crystal	space group	case	experiment	functional	remark	result
KNaZn2As2	P-3m1	-	-	DFT (PBEsol)	-	enthalpy of formation -0.41 eV atom⁻¹
ordered TiSi₀.₇₅Ge₀.₂₅	No. 65	-	-	DFT (PBEsol)	-	minimum optical phonon frequency ω_min at the Γ point (imaginary modes negative) 109.0 1/cm
RhNiCd₂	No. 123	-	-	HSE06 hybrid DFT	-	DOS near EF (about ±0.2 eV) 0.229 states/eV per atom; average Fermi velocity 7.735 10⁵ m/s; Hill-averaged shear modulus GH 56.28 GPa; Hill-averaged Young's modulus 148.2 GPa; C11 228.8 GPa; C12 59.96 GPa
ordered In₀.₂Ga₀.₂Al₀.₆Sb	No. 160	-	-	DFT (PBEsol)	-	mean atomic volume 30.1 Å^3/atom
Ir₃Ga₂Al	No. 123	-	-	HSE06 hybrid DFT	-	bulk modulus B 251 GPa
Y₃InN	No. 221	(001) plane strained biaxially by +1.5%	-	r²SCAN+SOC	-	mean atomic volume 22.8 Å^3/atom
W₂C	No. 140	-	-	MS-PBEl	-	mean atomic volume 11.9 Å^3/atom
CsZn2BO3Cl2	R32	-1.5% biaxial strain in the (0001) plane	-	r2SCAN meta-GGA	-	calculated smallest valence-to-conduction band gap at the same k-point 4.765 eV
VSi₂I₆	No. 12	-	-	HSE06 hybrid DFT	-	calculated bandgap 2.13 eV
ordered Al₀.₈₇₅Ga₀.₁₂₅P₀.₃₇₅As₀.₅Sb₀.₁₂₅	No. 6	-	-	GW (G0W0@r²SCAN)	-	calculated bandgap 1.54 eV
Hg5Zn2Te7	I-4m2	-	-	rev-vdW-DF2	-	calculated bandgap 0.00 eV
Ga₄AlInN₄SbP	No. 8	-	-	HSE06 hybrid DFT	-	mean atomic volume 15.1 Å^3/atom
Sc₂Co	No. 140	-	formation enthalpy = -80.2 kJ/mol (give or take 0.02, by direct synthesis calorimetry)	DFT-LDA	-	enthalpy of formation -0.30 eV atom⁻¹
TiMoGeSi₃	No. 5	-	-	MS2	-	DOS near EF (about ±0.2 eV) 0.353 states/eV per atom
MgGaAlSeS2Te	P1	-	-	DFT (PBEsol)	doubtful	mh* (harmonic average over directions) 0.947 m₀
Zr₂C	No. 136	-	-	MVS	-	calculated bandgap 0.00 eV
CaMn2P2	P21/m	-	-	DFT (PBEsol)	doubtful	mean first-shell distance at the P site 2.458 Å
Sc₂CoPd	No. 123	-	-	DFT (PBEsol)	-	DOS near EF (about ±0.2 eV) 0.559 states/eV per atom; average Fermi velocity 5.172 10⁵ m/s; degree of spin polarisation around EF 6.75 %; largest on-site spin moment 0.663 μ_B
AgVGe	No. 129	keeping the MgVGe lattice	-	r²SCAN+D3(BJ)-ATM	-	DOS near EF (about ±0.2 eV) 0.913 states/eV per atom
LiSrP	No. 129	-	-	GAM	-	mean atomic volume 22.1 Å^3/atom
ordered Cs₀.₅K₁.₅AuSb	No. 6	-	-	r2SCAN meta-GGA	-	enthalpy of formation -0.61 eV atom⁻¹
Ga₂Te₅	No. 87	-	Ga2Te5 (I4/m): smallest direct gap = 1.36 eV (film, optical absorption corrected for scattering)	r2SCAN meta-GGA	-	calculated bandgap 1.28 eV
CsCl-type RhIn	No. 221	-	a = 3.2 Å (CsCl type (B2))	r2SCAN meta-GGA	-	lattice constant a 3.204 Å; density 10.99 g cm⁻³; average nearest-neighbor distance 2.775 Å
MnSnAl	No. 131	keeping the MnGaAl lattice	-	AM05	-	magnetization M 0.41 μB per atom